formula  space group  case  functional  bulk elastic modulus [GPa]  experiment
Nb₅MoMn₄  P4/mmm  -  PET-OMat-S (machine-learned potential)  207  -
Ga3Sc2In2N7  I4/mmm  -  PET-OMat-S (machine-learned potential)  175  -
zinc-blende InSb  F-43m  -  DFT-LDA  48  bulk modulus = 47.4 GPa (zincblende)
BaSrPd₂Rh₄In₈  P2/m  -  DFT (PBEsol)  71  -
CdGeS₂  P4/mmm  on the lattice of MgGeS2  GAM  83  -
PdFe₂CoNi  P4mm  -  PET-OMat-S (machine-learned potential)  164  -
Hf₄RhCu  Cmmm  -  PET-MAD-S 1.6 (machine-learned potential)  125  -
Pb₂SnCdTe₄  R3m  R3m order with 30% unlike pairs  PET-OMAD-S (machine-learned potential)  43  -
Mg₃RuPd₂InGa₂  Amm2  -  DFT (r2SCAN)  100  -
In₂SnTe  I4̄2d  -  DFT (PBEsol)  36  -
Y₄BiSb₃  Cmmm  -  MACE-MPA-0 (machine-learned potential)  56  -
Ba₂Mg₄Ni₂ZnCd  P4mm  -  DFT (PBEsol)  40  -
Ba₂LaNbO₆  C2/m  -  DFT (r2SCAN)  130  -
Ag2HgGeSe4  Pmn21  -  SevenNet-0 (machine-learned potential)  42  -
Rh₂GaAs  Pmc2₁  -  MACE-MPA-0 (machine-learned potential)  136  -
LuVNO  P4/mmm  -  PET-OMat-S (machine-learned potential)  157  -
MoPdPt  Cmmm  -  DFT (PBEsol)  259  -
MgSc₂Se₂Te₂  C2  -  PET-MAD-S 1.6 (machine-learned potential)  23  -
Pd₄Ni  I4/mmm  -  PET-OMat-S (machine-learned potential)  165  -
WTi₂SiC₄  P3m1  -  PET-OMat-S (machine-learned potential)  180  -
Bi₃In₃ZrTe₈  R3̄m  -  DFT (PBEsol)  33  -
GaSc₃N₃As  P3m1  on the lattice of GaIn3N3As  DFT (r2SCAN)  92  -
MoSi2-type Au2Al  I4/mmm  -  DFT (r2SCAN)  149  -
AlAsS₄  I4̄  -  DFT (PBEsol)  20  -
BaSbAsO₆  P312  -  DFT (PBEsol)  104  -
TaWV2C4  C2/m  on the lattice of ZrWV2C4  PET-OMat-S (machine-learned potential)  253  -
Pb2MgSnTe4  R3m  -  PET-OMAD-S (machine-learned potential)  42  -
NaCdF₃  Pm3̄m  -  PBEsol+D3(BJ)  67  -
Mg₂HfGa  P4/mmm  -  hybrid DFT (HSE06)  77  -
baddeleyite-type TiO₂  P2₁/c  -  DFT (r2SCAN)  188  bulk modulus = 290 GPa (powder, high-pressure X-ray diffraction)
CoIrNi₄Zn₂C₂  I4/mmm  -  DFT (PBEsol)  236  -
Mg4P2BrCl  I-4  -  MACE-MPA-0 (machine-learned potential)  28  -